When PbHg4Se4Te (space group No. 119) is calculated with HSE, the calculated minimum direct band gap is 0.539 eV. When B4PAsSb2 (space group No. 121) (+3% biaxial strain in the (001) plane) is calculated with GGA-PBEsol, the calculated minimum direct band gap is 0.625 eV. We ran r²SCAN+D3(BJ) on BSeF (space group No. 38) and found that its calculated minimum direct band gap is 2.853 eV. We ran DD-RSH-CAM on the strontium zinc fluoride SrZn2F6 (space group No. 162) (+1% uniaxial strain along [1-100]) and found that its calculated minimum direct band gap is 11.91 eV. We ran HISS+SOC on BaB2SnO6 (space group R-3) and found that its calculated minimum direct band gap is 7.061 eV. When As4SiS8 (space group No. 216) (at 1 GPa) is calculated with DD-PBE0, the calculated minimum direct band gap is 2.210 eV. When K2SrCd2S4 (space group C2/m) is calculated with HSE, the calculated minimum direct band gap is 2.679 eV. We ran vdW-DF3-opt2 on CuPt-ordered GaAlAs2 (space group R3m) (at 1 GPa) and found that its calculated minimum direct band gap is 0.698 eV. We ran DD-r²SCANH+SOC on CaAl2O4 (space group Fd-3m) and found that its calculated minimum direct band gap is 8.062 eV. Measurements on unstrained CdS (P63mc) find a band gap of 2.42 eV. When NaCl-type cadmium monosulfide (+1% biaxial strain in the (111) plane) is calculated with HSE, the calculated minimum direct band gap is 2.595 eV. When the barium scandium oxide Ba3Sc4O9 (space group No. 148) is calculated with HSE, the calculated minimum direct band gap is 5.327 eV. When In2Al2PAs3 (space group No. 156) is calculated with HSE12+SOC, the calculated minimum direct band gap is 1.383 eV.